Computed values

FePt (space group R-3m); EAM (force field); second-order elastic constant C44 42.98 GPa; ν_H 0.388; aggregate compressional wave velocity V_P 4.052 km/s; polycrystalline transverse sound velocity 1.735 km/s; θ_D from the mean sound velocity 250.6 K [expt.: FePt (L1_0, P4/mmm): Debye temperature 340 K (correlated Debye model); FePt (P4/mmm): Poisson's ratio 0.31 (293 K, electromagnetic acoustic resonance)]